How well do first-principles methods describe RbMoF6 (R-3)?

Lattice constant a. Calculations give 7.631 Å with r²SCAN. Experiment gives 7.63 Å (powder X-ray diffraction).

Formation energy. Calculations give -2.93 eV/atom with r²SCAN+rVV10, -2.677 eV/atom with GGA-PBEsol, -2.782 eV/atom with HSE and -2.905 eV/atom with r²SCAN. Experiment gives -2099 kJ/mol, or -2.719 eV/atom (formation enthalpy, 298 K, alkaline hypochlorite hydrolysis calorimetry).

Lattice constant c. Calculations give 7.597 Å with r²SCAN. Experiment gives 7.79 Å (powder X-ray diffraction).